LaRhGeSi (Cmcm) / r2SCAN / average volume per atom 20 Å^3/atom
tetragonal sodium indium telluride NaInTe$_{2}$ (I$\bar{4}$2d, #122) / r²SCAN+rVV10 / average volume per atom 37 Å^3/atom; vs experiment: NaInTe2 (I4/mcm): volume 31.53 Å³/atom (diffraction)